Simulation summary

Crystal	Space group	System	measured	Functional	Result
InAlS₂	C2/c, No. 15	-	-	r2SCAN	frequency of the lowest Γ-point optical mode (negative values denote imaginary frequencies) 33.51 cm-1
PbV₂O₆	P3̄1m, No. 162	-	-	r2SCAN	frequency of the lowest Γ-point optical mode (negative values denote imaginary frequencies) -314.9 cm-1
Sc₂InN₃	Immm, No. 71	ε_biax = +1.6% in the (010) plane	-	PBEsol	frequency of the lowest Γ-point optical mode (negative values denote imaginary frequencies) 122.1 cm-1; direction-averaged lattice contribution to the thermal conductivity at room temperature 10.98 W/m-K; average κL at room temperature (isotopically pure) 10.99 W/m-K
Mg₃ZnSi₂O₈	Cm, No. 8	uniaxial strain ∥ [001]: +3%, transverse dimensions constant	-	MACE-MPA-0 (machine-learned potential)	frequency of the lowest Γ-point optical mode (negative values denote imaginary frequencies) 71.66 cm-1
W₂N	P6₃/mmc, No. 194	ε_biax = +4.5% in the (101̄0) plane	-	PET-MAD-S 1.6 (machine-learned potential)	frequency of the lowest Γ-point optical mode (negative values denote imaginary frequencies) 71.30 cm-1
La₂Au₂SbP	P3m1, No. 156	-	-	PET-OMat-S (machine-learned potential)	frequency of the lowest Γ-point optical mode (negative values denote imaginary frequencies) 60.51 cm-1
TiO	P-62m	-1.6% biaxial strain in the (10-10) plane	-	PET-MAD-S 1.6 (machine-learned potential)	frequency of the lowest Γ-point optical mode (negative values denote imaginary frequencies) 278.2 cm-1
Ba₂Au	I4/mmm, No. 139	-	-	HSE06	frequency of the lowest Γ-point optical mode (negative values denote imaginary frequencies) 48.66 cm-1
SnSi₃	P3m1, No. 156	lattice parameters set to GeSi₃ values	-	SevenNet-l3i5 (machine-learned potential)	frequency of the lowest Γ-point optical mode (negative values denote imaginary frequencies) 30.18 cm-1
C40 CrSi₂	-	-2.4% axial strain in the [0001] direction	unstrained CrSi2 (P6222): thermal conductivity 10.6 W/(m K) (293 K), thermal conductivity 10.5 W/(m K) (single crystal, in the basal plane, 300 K, less the electrons' part), thermal conductivity 14.5 W/(m K) (single crystal, along c, 300 K, less the electrons' part)	r2SCAN	frequency of the lowest Γ-point optical mode (negative values denote imaginary frequencies) 209.7 cm-1; direction-averaged lattice contribution to the thermal conductivity at room temperature 28.13 W/m-K; κ_lat ⊥ c at room temperature 22.75 W/m-K; c-axis phonon thermal conductivity κph at room temperature 38.88 W/m-K; average κL at room temperature (isotopically pure) 29.77 W/m-K
InGaS₂	I4/mcm, No. 140	-	-	PBEsol	frequency of the lowest Γ-point optical mode (negative values denote imaginary frequencies) 41.60 cm-1
Zr₂SnAsTe₂	P4̄m2, No. 115	-	-	rVV10	frequency of the lowest Γ-point optical mode (negative values denote imaginary frequencies) 71.45 cm-1
PoO₂	Fm3̄m, No. 225	ε_biax = +3% in the (001) plane	-	HISS+SOC	frequency of the lowest Γ-point optical mode (negative values denote imaginary frequencies) -200.3 cm-1
In₂Al₂GaN₄As	Imm2, No. 44	-	-	SevenNet-l3i5 (machine-learned potential)	frequency of the lowest Γ-point optical mode (negative values denote imaginary frequencies) 73.39 cm-1
Rh₃PtGa₂	P2/m, No. 10	-	-	MACE-MPA-0 (machine-learned potential)	frequency of the lowest Γ-point optical mode (negative values denote imaginary frequencies) 45.20 cm-1
La3Bi2S	Immm	-	-	PET-OMAD-S (machine-learned potential)	frequency of the lowest Γ-point optical mode (negative values denote imaginary frequencies) 42.90 cm-1